| Formula | Symmetry | System | Functional | Remark | Result | observed |
|---|---|---|---|---|---|---|
| ordered Zr$_{4}$CuAs$_{0.5}$P$_{0.5}$ | P422 | superlattice period 1 + 1 | r2SCAN | - | ΔE$_{f}$ -0.6 eV/atom | - |
| PtPdNi$_{2}$Si$_{2}$ | P2$_{1}$/m | superlattice period 2 + 2 | r2SCAN | - | theoretical VBM–CBM gap 0.0 eV | - |
| ordered RuPSe$_{0.5}$S$_{0.5}$ | P-1 | superlattice period 4 + 4 | PBEsol | - | ΔE$_{f}$ -0.6 eV/atom | - |
| NiAl2 | Fm-3m | - | HSEsol | - | D(E) averaged from about 0.4 eV below to about 0.4 eV above E$_{F}$ 0.337 states/eV per atom | - |
| RhNiTa$_{2}$ | Pmm2 | superlattice period 3 + 3 | r2SCAN | - | D(E) averaged from about 0.4 eV below to about 0.4 eV above E$_{F}$ 0.894 states/eV per atom | - |
| ordered Ag$_{2}$SiTe$_{0.5}$S$_{0.5}$Se$_{2}$ | Cm | superlattice period 1 + 1 | HSE06 | - | ΔE$_{f}$ -0.3 eV/atom | - |
| GeSnC | I4$_{1}$md | - | MACE-MPA-0 (machine-learned potential) | - | ΔE$_{f}$ 0.6 eV/atom | - |
| Ga2TeSSe | Cc | - | PET-OMAD-S (machine-learned potential) | - | average volume per atom 28 Å³/atom | - |
| FeMnWMoV$_{4}$ | Pmm2 | superlattice period 1 + 1 | PBEsol | - | average volume per atom 13 Å³/atom | - |
| delafossite AgAlO2 | R-3m | - | r2SCAN | - | average volume per atom 11 Å³/atom | AgAlO2 (P63/mmc): volume 11.09 Å³/atom (diffraction) |
| Ti3Pt | Pm-3n | - | WC | doubtful: it includes the strain energy of another functional's geometry | ΔE$_{f}$ -0.7 eV/atom | - |
| Ga$_{2}$Mg$_{2}$S$_{5}$ | - | isolated sheet, two monolayers in the same orientation, sulfur above sulfur | rVV10 | - | CBM depth below vacuum 4.6 eV | - |
| BaCsSb | P6$_{3}$/mmc | - | HSEsol | - | Debye temperature (elastic) 171.2 K | - |
| dizirconium silicide | I4/mcm | - | PBEsol | - | ΔE$_{f}$ -0.8 eV/atom | formation enthalpy -50 kcal/mol (CuAl2 type, 298 K) |
| MgHfZrIn | Pmma | 1 + 1 superlattice | r2SCAN | - | density 7.879 g/cm^3; average distance from each atom to its closest neighbor 3.078 Å; length of lattice vector a 6.217 Å; length of lattice vector b 4.481 Å; c-axis length 6.185 Å; average bond length from Zr to its 12 closest atoms 3.128 Å | - |
| Cr3Si-type Nb$_{3}$Sb | - | - | OFR2 | - | theoretical VBM–CBM gap 0.0 eV | band gap 0 eV (a metal, no gap) |
| NbWSe$_{2}$S$_{2}$ | P3m1 | superlattice period 4 + 4 | rev-vdW-DF2 | - | D(E) averaged from about 0.4 eV below to about 0.4 eV above E$_{F}$ 0.432 states/eV per atom | - |
| hexagonal hafnium diboride | - | - | HSE06 | - | ΔE$_{f}$ -1.1 eV/atom | formation enthalpy -80 kcal/mol (298 K) |
| InCrFCl2 | P4/mmm | - | PBEsol | - | D(E) averaged from about 0.4 eV below to about 0.4 eV above E$_{F}$ 0.171 states/eV per atom; spin polarisation of the electronic states near the Fermi level 98.81 %; Voigt–Reuss–Hill shear modulus 22.87 GPa; Hill-averaged Young's modulus 60.05 GPa; elastic stiffness coefficient c$_{11}$ 83.98 GPa; elastic stiffness coefficient c$_{12}$ 28.47 GPa | - |
| Cu$_{2}$Pd$_{3}$ | R-3m | - | MACE-MPA-0 (machine-learned potential) | - | average volume per atom 14 Å³/atom | - |
| Rh$_{2}$La$_{2}$B$_{2}$CN | P4mm | superlattice period 1 + 1 | HSE06 | - | D(E) averaged from about 0.4 eV below to about 0.4 eV above E$_{F}$ 0.172 states/eV per atom | - |
| AuPdV | Pmmm | superlattice period 1 + 1 | SevenNet-l3i5 (machine-learned potential) | - | ΔE$_{f}$ -0.1 eV/atom | - |
| Zn2Hg4TeSSe4 | Cm | 1/1 superlattice | r2SCAN | - | average bond length from S to its 4 closest atoms 2.484 Å; average bond length from Te to its 4 closest atoms 2.713 Å | - |
| RuFeN$_{4}$ | P2/m | superlattice period 1 + 1 | PBEsol | - | ΔE$_{f}$ 0.1 eV/atom | - |